- LiGaSe2 [Pna21]: HSE06 theoretical lowest direct bandgap 3.19 eV, volumetric mass density 4.15 g/cm^3, energy relative to competing phases -85 meV atom⁻¹ [measured: band gap 3.13 eV (295 K, optical transmittance), density 4.24 g/cm³ (single crystal, calculated from X-ray cell)]
- CaIrSn₂ (010) [Cmcm, No. 63]: r²SCAN workfunction 3.02 eV
- K2Zn3SiAs4 [C222]: HSE06 theoretical band gap 0.97 eV
- ordered Mg₀.₅Hg₀.₅Te₀.₅Se₀.₅ [R3m, No. 160], temperature: 300: PBEsol κ_lat,c (300 K, BTE, PBEsol) 1.37 W m-1 K-1
- BaZn₂Si₂O₇ [Cmcm, No. 63]: HSE06 theoretical band gap 5.27 eV
- Tc₇Ni₉ (001) [I4/mmm, No. 139]: r²SCAN surface formation energy 2.74 J/m2
- ordered Mg₀.₅Zn₀.₅Te₀.₅Se₀.₅ [R3m, No. 160]: G0W0 with spin-orbit coupling theoretical band gap 1.82 eV
- Ti₄SiC₂ [Cmcm, No. 63]: r²SCAN, from the optical spectrum plasma frequency of the conduction electrons 3.29 eV
- BaPbAl₄O₈ [Pm, No. 6]: HSE06 static k value 10.9
- HgIn₂GeAs₄ [I4̄2m, No. 121]: r²SCAN+rVV10 atomic volume 26.6 A^3/atom
- trechmannite (AgAsS₂): a photodiode's simulation (drift-diffusion, with HSE06's gap and AMSET on r²SCAN's bands) bandwidth-efficiency product 0.00 GHz
- HoScOs (101) [Pnma, No. 62]: r²SCAN workfunction 3.25 eV